Formula  Space group  System  Functional  Remark  Result  expt.
O4SiTi  Pmn21  -  DFT (PBEsol)  -  lowest zone-center optical phonon frequency (negative if imaginary) 128.0 cm⁻¹; average high-frequency dielectric constant 5.600; n_avg (long-wavelength limit, mean over directions) 2.366  -
ordered Ge0.5Si0.5O2  P63mc  at 5 GPa  HSE06@PBE  -  theoretical direct band gap 6.332 eV  -
intermetallic La2Co3  Cmce  under uniaxial strain of +2% in the [100] direction  DFT (PBE)  -  volume 19.2 Å3/atom  unstrained La2Co3 (Cmce): volume 19.59 Å³/atom (diffraction)
intermetallic Ni3Ag2Cu3Pd4  P3m1  -  DFT (PBEsol)  doubtful  density of states within about 0.4 eV of the Fermi energy 0.886 states/eV per atom; spin polarisation of the electronic states near the Fermi level -53.91 %  -